Computed values

formula  space group  case  method  calculated energy band gap [eV]  experiment
HgBiAs  R3m  (11-20) surface, 6.0 Å film  HSE06  0.48  -
CaY<sub>4</sub>Rh<sub>5</sub>  P4/mmm, tetragonal  (101) slab, film 10.0 angstroms in thickness  HSE06  0.00  -
Sc<sub>4</sub>Rh<sub>8</sub>TlInAl<sub>2</sub>  I4/mmm, tetragonal  -  HISS  0.00  -
Y<sub>2</sub>ZrAs<sub>3</sub>  I4/mmm, tetragonal  (001) slab, film 16.8 angstroms in thickness  LDA  0.00  -
SrPo  Fm-3m, cubic  -  LDA  1.46  -
TaSi  P2<sub>1</sub>3, cubic  -  BEEF-vdW  0.00  -
Co<sub>4</sub>PdNi  Amm2, orthorhombic  (010) slab, film 5.1 angstroms in thickness  HSE06  0.00  -
In<sub>2</sub>AlN<sub>3</sub>  P-3m1, trigonal  (11-20) slab, film 9.4 angstroms in thickness  HSE06  0.22  -
Cu<sub>2</sub>GeS<sub>3</sub>  Fdd2, orthorhombic  -  HSE12s  1.31  Cu2GeS3 (Cc): band gap 1.65 eV (powder, 295 K, quantum-efficiency edge)
rock salt SrS  -  -  LDA  2.27  band gap 4.3 eV (face-centred cubic)
MgPbF<sub>6</sub>  R-3, rhombohedral  (11-20) slab, film 5.3 angstroms in thickness  HSE06  4.43  -
Ge3SiO8  P2/m  -  PBEsol  2.21  -